crystal; space group; case; experiment; method; remark; result
tetragonal zirconium tantalum carbide ZrTaC2; No. 123; -; -; PBEsol; -; "unit cell dimension a 3.221 Å; unit-cell parameter c 4.530 Å; mass density 10.47 g/cc; mean nearest-neighbour (NN) spacing 2.265 Å"
LiMgAs; F-43m; at 5 GPa; -; LDA; -; mh* (harmonic average over directions) 0.293 m₀
tetragonal GaAl2As2Sb; No. 119; -; -; PBEsol; doubtful; "average ε∞ 12.48; orientation-averaged phonon thermal conductivity at 300 K 26.82 W m⁻¹ K⁻¹; 300 K lattice thermal conductivity (LTC) transverse to the c axis 30.24 W m⁻¹ K⁻¹; κL,c(300 K) 19.98 W m⁻¹ K⁻¹; direction-averaged lattice contribution to the thermal conductivity at 300 K with every element isotopically pure 27.20 W m⁻¹ K⁻¹; direction-averaged n(0) 3.533"
hexagonal PtSn; -; 2 GPa; -; LDA; -; "electronic density of states near the Fermi level (within about 0.2 eV) 0.351 states/eV per atom; mean Fermi velocity ⟨vF⟩ 9.932 10⁵ m/s"
CaCdC2O6; R-3; -; -; PBEsol; -; me* 0.86 m₀
AlH3; R-3c; -; optical gap = 3.72 eV (powder, UV-vis diffuse reflectance absorption edge); GW (G0W0 from PBE); -; computed electronic band gap 4.53 eV
tetragonal TiSiC2; No. 115; (110) biaxial strain, ε = -2.4%; -; PBEsol; -; computed electronic band gap 0.50 eV
tetragonal hafnium zirconium boride HfZrB2; No. 123; -; -; MACE-MPA-0 (machine-learned potential); -; "Hill-averaged shear modulus GH 80.96 GPa; Hill-averaged Young's modulus 207.2 GPa; elastic constant C11 260.0 GPa; elastic constant C12 152.9 GPa; elastic constant C13 54.41 GPa; elastic constant C33 368.0 GPa"
rock-salt SrO; Fm-3m; at 3 GPa; SrO (Fm-3m) at ambient pressure: highest zone-centre phonon = 224.2 cm⁻¹ (TO mode); PET-OMAD-S (machine-learned potential); without LO-TO splitting; highest Γ-point phonon frequency 213 cm^-1
tetragonal indium aluminum phosphide InAlP2; No. 115; -1.2% uniaxial deformation along [100]; -; PET-OMat-S (machine-learned potential); -; volume per atom 23.3 Å^3/atom
rock-salt CaO; Fm-3m; -; band gap = 7.09 eV (rock-salt); PBE; -; computed electronic band gap 3.64 eV
zinc-blende GaP; F-43m; -2.4% biaxial strain in the (001) plane; unstrained GaP (F-43m): volume = 20.24 Å³/atom (diffraction); PBE+D3(BJ); -; volume per atom 20.0 Å^3/atom